Calculated properties

crystal  symmetry  system  measured  theory  remark  result
Hg1 Mg3 S4  Pm, No. 6  at a pressure of 4.5 GPa  -  PBEsol  -  computed smallest valence-to-conduction band gap at the same k-point 1.864 eV
moschelite (HgI)  I4/mmm  -  highest zone-centre phonon 194 cm⁻¹ (Raman and infrared spectroscopy)  PBEsol+D3(BJ)  doubtful: it relaxed to a cell whose proportions differ from the given one's by over 8%; without LO-TO splitting  top zone-centre optical mode 204 cm^-1
H3TeCCl3  P21/c, No. 14  -  -  PBEsol+D3  -  computed smallest valence-to-conduction band gap at the same k-point 2.929 eV
bcc Zr  -  -  volume 23.72 Å³/atom (diffraction)  PBEsol  -  volume per atom 21.8 Å³ per atom
Ge1 O4 Ti1  F-43m, No. 216  fixed GeSiO4 cell  -  r2SCAN  -  computed energy band gap 5.96 eV
MoSe2  -  sheet, -0.5% biaxial strain in its plane  -  HSE06@PBE  -  computed smallest valence-to-conduction band gap at the same k-point 2.154 eV
Ge1 Pt2 Ru2 Si3  Pm, No. 6  under biaxial strain of +3% in the (001) plane, other dimensions fixed  -  r2SCAN  doubtful  N(E) within ~0.2 eV of E_F 0.103 states/eV per atom
Ta2O5  C2/m  -1% biaxial strain in the (001) plane  unstrained Ta2O5 (Pmmm): volume 12.73 Å³/atom (diffraction)  LDA  -  volume per atom 13.0 Å³ per atom
C4 Nb1 Ta3  Cmmm, No. 65  ε_[001] = +3%, uniaxial  -  PBEsol  -  computed energy band gap 0.00 eV
B2 MgAg  -  -  volume 16.85 Å³/atom (diffraction)  PBEsol  -  volume per atom 17.7 Å³ per atom
N5 Nb4 Ta1  R-3m, No. 166  -  -  PET-OMat-S (machine-learned potential)  -  bulk elastic modulus 274 GPa
Ge6 Si5 Sn1  Pmm2, No. 25  ε_[100] = -0.5%, uniaxial  -  PBEsol  -  cell parameter a 3.961 Å; length of lattice vector b 11.97 Å; cell length c 5.624 Å; mass per unit volume 4.329 g/cm³; mean NN distance 2.411 Å; shortest Ge–X distance (X in the first shell) 2.383 Å